At the r2SCAN level, the (100) surface of orthorhombic WMoN2 (space group Imm2) (8.6 Å slab) shows a work function of 4.46 eV.
According to PBEsol, the (110) surface of B2 ScRh (space group Pm-3m) (13.5 Å slab) has a work function of 4.06 eV.
According to PBE, the (010) surface of monoclinic PdNiSi2 (space group P21/m) (6.8 Å slab) has a work function of 4.69 eV.
At the PBEsol level, the (100) surface of orthorhombic CdAl2 (space group Immm) (7.2 Å slab) shows a work function of 4.04 eV.
At the PBE level, the (010) surface of orthorhombic CoCuSi2 (space group Pmc21) (11.5 Å slab) shows a work function of 3.99 eV.
At the PBEsol level, the (10-10) surface of hexagonal ScHfSi (space group P63/mmc) (8.1 Å slab) shows a work function of 3.30 eV.
At the PBEsol level, the (11-20) surface of HfMoCN (space group P3m1) (4.5 Å film) shows a work function of 3.87 eV.
At the PBEsol level, the (010) surface of Ta2WMoSi8 (space group Cmm2) (12.0 Å film) shows a work function of 4.33 eV.
According to LDA, an ultrathin sheet of tetragonal FeSe (space group P4/nmm) (thickness of 3 layers) (remark: doubtful) has a work function of 4.46 eV. Experimentally, FeSe (P4/nmm) has a work function of 5.05 eV (on the (001) face, by laser photoemission, on a cleaved crystal).
According to PBEsol, the (100) surface of orthorhombic TaNbN2 (space group Imm2) (7.3 Å slab) has a work function of 4.29 eV.
At the PBE level, the (110) surface of Pt2Mo-type VNi2 (space group Immm) (10.2 Å film) shows a work function of 4.48 eV.
At the r2SCAN level, the (0001) surface of hcp Cu (4.1 Å slab) shows a work function of 4.78 eV. In experiments on Cu (Fm-3m), the work function is 4.4 eV (solid, thermionic emission).